DFT results

We ran r2SCAN meta-GGA on Mg2TiO3 (P63/mmc) and found that its average volume per atom is 9.3 Å3/atom.

We ran GGA-PBEsol on Nb2SnB (P63/mmc) and found that its average volume per atom is 16.1 Å3/atom.

We ran r2SCAN meta-GGA on WTc3 (P42/mmc) and found that its average volume per atom is 14.9 Å3/atom.

We ran r2SCAN meta-GGA on AcTaO4 (Pbca) and found that its average volume per atom is 14.5 Å3/atom.

We ran r2SCAN meta-GGA on NiIrBe3 (I4mm) and found that its average volume per atom is 9.6 Å3/atom.

When KTa(BO3)2 (R-3) is calculated with r2SCAN meta-GGA, the average volume per atom is 12.5 Å3/atom.

When ScRuGe (P-62m) is calculated with r2SCAN meta-GGA, the average volume per atom is 16.1 Å3/atom.

When RhSi2 (Fm-3m) is calculated with GGA-PBEsol, the average volume per atom is 14.9 Å3/atom.

When Ba3Lu4O9 (R3) is calculated with r2SCAN meta-GGA, the average volume per atom is 16.1 Å3/atom. As measured, Ba3Lu4O9 (R3) has a volume of 16.24 Å³/atom (diffraction).

When TiWC2 (R-3m) is calculated with r2SCAN meta-GGA, the average volume per atom is 10.1 Å3/atom.

We ran r2SCAN+rVV10 on vanadium(V) oxide (V2O5) (P42/mbc) and found that its average volume per atom is 13.8 Å3/atom. In experiments on V2O5 (Pmmn), the volume is 12.91 Å³/atom (diffraction).

We ran r2SCAN+rVV10 on Na2SnGeI3Br3 (R3) and found that its average volume per atom is 34.0 Å3/atom.

When CaGdTiTaO7 (Imma) is calculated with r2SCAN meta-GGA, the average volume per atom is 12.4 Å3/atom.

When Be2Ga2SnO7 (Cmc21) is calculated with r2SCAN meta-GGA, the average volume per atom is 11.2 Å3/atom.

We ran HSE06 hybrid DFT on ordered Ge0.5Si0.5 (P63mc) and found that its average volume per atom is 21.4 Å3/atom.

When KFeOS (Cmcm) is calculated with r2SCAN meta-GGA, the average volume per atom is 19.2 Å3/atom.